Computed values

## CaZn3Ga2 (space group C2/m)
r2SCAN results
volume per atom: 18.4 Å3/atom

## monoclinic Lu2O3 (space group C2/m)
r2SCAN results
volume per atom: 12.8 Å3/atom
experimental value: Lu2O3 (I213): volume 13.94 Å³/atom (diffraction)